Simulation summary

[revPBE] Mn3Pt (P63/mmc), +1.5% uniaxial strain along [1-100] (remark: doubtful: it includes the strain energy of another functional's geometry): E(ε) − E(0) = -7.227 meV/atom
[PBEsol] trigonal Cr₅P₄I₄ (#156), +2% equibiaxial strain in (0001): cell parameter a = 7.428 Å, unit-cell parameter c = 5.781 Å, density ρ = 5.360 g/cm³, mean distance to the closest neighbouring atom = 2.464 Å, min. Cr–1NN distance = 2.325 Å, longest center-to-vertex distance in the Cr coordination polyhedron = 2.754 Å
[PBE+rVV10L] orthorhombic intermetallic NbAg (#65): volume = 17.5 Å3/atom
[PBEsol] cubic tin monosulfide (SnS) (#225), same cell size and shape as SnSe: mean distance to the closest neighbouring atom = 2.970 Å, S-site bond length averaged over the 6 nearest neighbours = 2.970 Å
[SevenNet-0 (machine-learned potential)] orthorhombic intermetallic MnPtNi₂ (#25), +2% equibiaxial strain in (001) (remark: doubtful: this method may have relaxed the cell to another structure than the given one): E(ε) − E(0) = 3.585 meV/atom, mean biaxial stress (tension positive) = 3.942 GPa
[PBEsol] minium (red lead), ε_[100] = +1%, uniaxial: volume = 18.5 Å3/atom [experimental value: unstrained Pb3O4 (P42/mbc): volume 18.20 Å³/atom (293 K, diffraction)]
[GFN1-xTB (tight binding)] Mo₂S₃Se, two-dimensional crystal: average electron effective mass = 0.55 mₑ
[PBEsol] orthorhombic intermetallic Co₅Cu₃ (#42), -0.5% equibiaxial strain in (010): magnetic moment per atom = 1.00 μB/atom
[revTPSS] rhombohedral hafnium tantalum nitride (HfTa₃N₄) (#166): DOS within ~0.2 eV of E_F = 0.357 states/eV per atom
[PBEsol] tetragonal titanium tantalum oxide (TiTaO₄) (#115), pressure: 4 GPa: DOS within ~0.2 eV of E_F = 0.739 states/eV per atom, electron spin polarization in an energy window around E_F = 80.80 %, maximum local spin moment = 0.661 μB
[rev-vdW-DF2] GeSc2Se2Te2, sheet (remark: doubtful): conduction band minimum below the vacuum level = 5.25 eV
[PBE] AlIn2GaO6 (R3): min. optical phonon freq. at Γ (imag. as negative) = 132.0 cm⁻¹
[PBE] tetragonal Ba₂Ti₂Fe₂As₄O (#139), +2.4% equibiaxial strain in (001) (remark: doubtful): volume = 20.4 Å3/atom [experimental value: unstrained Ba2Ti2Fe2As4O (I4/mmm): volume 20.16 Å³/atom (298 K, diffraction)]
[PBE] YInSc2O6 (R32), at 4 GPa: theoretical smallest valence-to-conduction band gap at the same k-point = 2.321 eV
[PBEsol] trigonal indium gallium aluminum nitride (InGaAl₄N₆) (#156), +2.4% equibiaxial strain in (11-20): average electron effective mass = 0.26 mₑ
[WC] rhombohedral hafnium tungsten titanium carbide (HfWTi₃C₅) (#160): theoretical band gap = 0.00 eV